DFT results

Compound & Space group & Method & Remark & Result & measured \\
\hline
InGa$_3$As$_2$N$_2$ & No. 6 & TM & - & density of states within about 0.4 eV of the Fermi level 0.096 states/eV per atom & - \\
VIr$_2$Zn & No. 123 & DFT (PBEsol) & without LO-TO splitting & highest zone-center phonon 293 cm-1 & - \\
ordered GaSe$_{0.75}$S$_{0.25}$ & No. 8 & r2SCAN+D3(BJ) & - & density 4.782 g/cm³; mean distance to the nearest neighbour 2.406 Å; lattice constant a 16.09 Å; lattice constant b 3.712 Å; lattice constant c 6.425 Å; β of the conventional cell 97.58 ° & - \\
CoMo$_3$ & No. 12 & r2SCAN meta-GGA & - & lattice constant a 5.355 Å; lattice constant b 8.621 Å; lattice constant c 3.140 Å; density 9.803 g/cm³; mean distance to the nearest neighbour 2.646 Å; mean distance from Co to its 8 nearest neighbours 2.688 Å & - \\
Sc6AlGaN2 & Fm-3m & rMS-RPBEl & - & volume 17.3 Å³/atom & - \\
Ti2FeH2 & I4/mmm & PET-OMat-S (machine-learned potential) & - & shear modulus (Hill average) 69.00 GPa; Young's modulus (Hill average) 181.2 GPa; elastic constant C11 301.1 GPa; elastic constant C12 53.59 GPa; elastic constant C13 124.5 GPa; elastic constant C33 248.0 GPa & - \\
Cu2MnGeSe3Te & Cm & LAK & - & magnetic moment 0.62 μB/atom & - \\
IrAgCu$_2$ & No. 10 & BLYP & - & calculated band gap 0.00 eV & - \\
ScRhCu$_4$ & No. 216 & HISS & - & volume 13.5 Å³/atom & - \\
AgLaTiO$_4$ & No. 129 & r2SCAN meta-GGA & - & volume 13.9 Å³/atom & volume = 13.31 Å³/atom (diffraction) \\
RbYLuF7 & Amm2 & r2SCAN+D3(BJ) & - & lowest optical phonon at the zone centre (negative if imaginary) 53.07 cm⁻¹; mean electronic relative permittivity 2.140; long-wavelength refractive index (mean over directions) 1.463 & - \\
AgCuBi & No. 12 & HSE06 hybrid DFT & - & volume 21.3 Å³/atom & - \\